crystal	symmetry	system	theory	result	lab value
tetragonal K2SrTa2O7	#139	partner: Pd(001), face: (0 0 1)	r2SCAN	work of adhesion to Pd(001) by r2SCAN 0.18 J/m²; wetting ratio with Pd(001) by r2SCAN 0.05; energy of the interface with Pd(001) by r2SCAN 1.80 J/m²	-
tetragonal CuBe2GaTe4	#82	-	HSE06+D3	formation energy -0.39 eV per atom	-
tetragonal lithium indate (LiInO2)	#141	-	AFQMC on the volume (with the RPA's size correction)	bulk modulus by AFQMC 99.6 GPa; volume by AFQMC 10.85 Å³ per atom; correction by AFQMC to the volume -0.5 %	-
CuPt-ordered GaAlAs2	-	-	r2SCAN	formation energy -0.54 eV per atom	-
orthorhombic V12FeGa3	#47	u: 7.6, double counting: fixed, bands: r2scan, kelvin: 600	r²SCAN+DMFT at 600 K with U = 7.6 eV and a fixed double counting, paramagnetic	paramagnet's gap by DMFT 0.0 eV; mass enhancement by DMFT 1.43; electronic heat capacity coefficient γ by DMFT, per formula unit 60.6 mJ/(mol K²); paramagnet's largest lasting local moment along one axis by DMFT 0.35 μB; largest instantaneous local moment along one axis by DMFT 1.92 μB	-
trigonal MnTi2S6	#164	-	r2SCAN	density 3.18 g/cm³; energy above competing phases 1 meV/atom; cohesive energy 4.63 eV/atom	-
monoclinic Y3C2(001)	#12	-	r2SCAN	work function 3.80 eV	-
orthorhombic magnesium germanium nitride	#33	-	r²SCAN+rVV10, at 300 K with vibrations	volume at 300 K with vibrations by r2SCAN 11.78 Å³ per atom	-
monoclinic rhenium dinitride (ReN2)	#14	-	r2SCAN	shear modulus 272 GPa; Young's modulus 667 GPa	-
monoclinic NiRh2S4	#12	-	r2SCAN	calculated band gap 0.00 eV	-
La2MoO5	P4/m	-	r²SCAN+U	shear modulus 50 GPa; Young's modulus 132 GPa	-
hexagonal Sc3Tc	#194	-	r2SCAN	lowest optical vibration at Γ -97 cm⁻¹; highest vibration at Γ, without the longitudinal shift 296 cm⁻¹	-
pyrochlore Lu2V2O7	-	-	HSE06	net magnetic moment 0.18 μB per atom	saturation moment per atom 0.169 μB (pyrochlore, 4.2 K)
behierite (tantalum orthoborate)	-	-	HSE06	calculated band gap 5.25 eV	-
orthorhombic La2Os	#62	-	revTPSS	density 9.75 g/cm³; states at Fermi level 0.68 per eV per atom	-
CoTiO3	R-3	-	r²SCAN+U	formation energy -2.51 eV per atom	formation enthalpy -2.503 eV/atom (298 K, Kubaschewski's thermochemical tables)